CsAgC₂ (space group P4/mmm, No. 123); rMS-RPBEl (remark: doubtful); directional harmonic mean hole mass ⟨1/mh*⟩⁻¹ 1.039 m0
SnBr2I2 (space group C2/c); revPBE0; calculated energy gap 3.84 eV
IrRhCdPb (space group F4̄3m, No. 216); r²SCAN; N(E) within ~0.2 eV of EF 0.657 states/eV per atom; mean Fermi speed 3.626 10⁵ m/s
AgInTe2 (space group I-42d), -0.8% biaxial strain in the (100) plane; PBEsol (remark: without LO-TO splitting); maximum zone-center phonon frequency (no LO-TO splitting) 166 1/cm; vs lab value: unstrained AgInTe2 (I-42d): highest zone-centre phonon 168 cm⁻¹ (far-infrared reflectivity)